DFT results

* Co2Ni2GePb in P4mm: MACE-MPA-0 (machine-learned potential) volume 14.2 Å³ per atom
* Cr2GaC in C2/m: MACE-MPA-0 (machine-learned potential) volume 11.1 Å³ per atom
* AlGaP2O8 in Cm, with the lattice vectors of AlGaV2O8: r²SCAN mean distance to the nearest neighbour 1.694 Å, mean distance from the P site to its first shell of neighbours 1.723 Å
* La4TeSe3Cl4 in Fmm2: rVV10 (remark: doubtful: the cell and its end members may not have kept one structure) energy of mixing from LaSeCl and LaTeCl in the Pmmn structure 15.87 meV/atom
* CsSrInI6 in P312: HSE06 calculated band gap 2.83 eV
* Ga4In2N4SbP in Cm: optB86b-vdW (remark: doubtful: it includes the strain energy of another functional's geometry) energy of formation -0.15 eV per atom
* TiHfSb in I4/mmm, on the lattice of TiTaSb: PBEsol (remark: without LO-TO splitting) top optical phonon 264 cm⁻¹
* Ge2N2O in Cmc2_1, under uniaxial strain of +1% in the [010] direction: PBEsol (remark: without LO-TO splitting) top optical phonon 882 cm⁻¹
* TaPtSe3Te in Cm: r2SCAN+D3(BJ)-ATM density of states within about 0.2 eV of the Fermi level 0.557 states/eV per atom
* NaAg3TiS4 in P-43m: LDA mean electron mass 0.65 electron masses
* LiIrAs2O6 in R3: r²SCAN energy of formation -1.23 eV per atom
* YTi2 in R-3m, with the lattice vectors of YSc2: optB86b-vdW density of states within about 0.2 eV of the Fermi level 1.796 states/eV per atom, mean Fermi velocity 1.796 10⁵ m/s
* LaMn2AlGaC in P4mm: r²SCAN (remark: doubtful) volume 16.2 Å³ per atom
* SrGa2Bi in P4/mmm: r²SCAN lowest optical phonon at the zone centre (negative if imaginary) -58.51 cm⁻¹
* Hf5S3Se5Te2 in P3m1, (0001) in-plane biaxial strain of +4.5%, no out-of-plane cell relaxation: SCAN calculated band gap 0.25 eV
* Mg4SSe2Te in R3m: PET-OMat-S (machine-learned potential) volume 27.7 Å³ per atom
* zinc-blende ZnS: WC calculated band gap 2.00 eV [lab value: band gap = 3.54 eV (β, 300 K)]
* MgYAu2Hg2 in P-3m1: PET-OMAD-S (machine-learned potential) energy of formation -0.51 eV per atom
* Ti3Cu4 in I4/mmm, -1% biaxial strain in the (001) plane: PET-OMat-S (machine-learned potential) volume 13.8 Å³ per atom [lab value: unstrained Ti3Cu4 (I4/mmm): volume = 13.86 Å³/atom (diffraction)]
* AgBO2 in C2/c: HSE06 mean electron mass 0.71 electron masses
* Si4C3Ge in P-43m, (001) in-plane biaxial strain of +1%, no out-of-plane cell relaxation: r²SCAN mean distance to the nearest neighbour 2.007 Å, shortest distance from C to its first shell of neighbours 1.978 Å, longest distance from C to its first shell of neighbours 1.981 Å
* MgZn3Hg2S5Se in Cm: HSE06 calculated smallest direct gap 1.634 eV
* Pb4Hg2Se2TeS3 in C2: r²SCAN volume 29.4 Å³ per atom
* Mg2SiO4 in Fd-3m: PBEsol lowest optical phonon at the zone centre (negative if imaginary) 201.7 cm⁻¹, mean lattice thermal conductivity at 300 K 32.27 W/(m K), mean lattice thermal conductivity at 300 K with a single isotope of each element 33.24 W/(m K) [lab value: Mg2SiO4 (forsterite, Pnma): thermal conductivity = 3.336 W/(m K) (ceramic)]
* PbGe3 in P-4m2: PBEsol (remark: without LO-TO splitting) top optical phonon 238 cm⁻¹
* Au2In2Sb in P-3m1: r2SCAN+rVV10 volume 23.6 Å³ per atom
* NiSc in Cmcm: AM05 calculated band gap 0.00 eV
* Zr3Ir2NiZnAl2 in Amm2, on the lattice of Ti3Ir2NiZnAl2: HSE06 calculated band gap 0.00 eV
* MgGeF6 in Fm-3m: PBEsol shear modulus (Hill average) 43.31 GPa, Young's modulus (Hill average) 110.5 GPa, elastic constant C11 198.4 GPa, elastic constant C12 23.77 GPa, elastic constant C44 25.96 GPa
* NiPtPd8Bi2 in C2/m, at 1.5 GPa: r²SCAN lattice constant a 9.315 Å, lattice constant b 8.525 Å, lattice constant c 4.898 Å, density 13.23 g/cm³, mean distance to the nearest neighbour 2.777 Å, shortest distance from Ni to its first shell of neighbours 2.770 Å
* HfTa4 in C2/m: MACE-MPA-0 (machine-learned potential) energy of formation 0.07 eV per atom
* Na2ClI in I-42d: r²SCAN (remark: doubtful) hole mass (harmonic mean over directions) 6.337 m_e